{"compound": "tetragonal SnVZr", "space_group": "P4/nmm", "method": "r²SCAN", "crystallographic density D_x [g/cm³]": 7.394, "mean nearest-neighbour (NN) spacing [Å]": 2.789, "unit-cell edge length a [Å]": 3.894, "c-axis length [Å]": 7.728, "mean Sn-site bond distance (CN = 9) [Å]": 2.835}
{"compound": "wurtzite CSi", "method": "SevenNet-l3i5 (machine-learned potential)", "V/N [Å^3/atom]": 11, "measured": "volume 10.34 Å³/atom (diffraction)"}
{"compound": "orthorhombic Ca3Cl3P", "space_group": "Cmmm", "method": "GGA-PBEsol", "remark": "without LO-TO splitting", "maximum zone-center phonon frequency (no LO-TO splitting) [cm-1]": 276}
{"compound": "rhombohedral HfS6Zr2", "space_group": "R-3", "method": "rVV10", "V/N [Å^3/atom]": 23}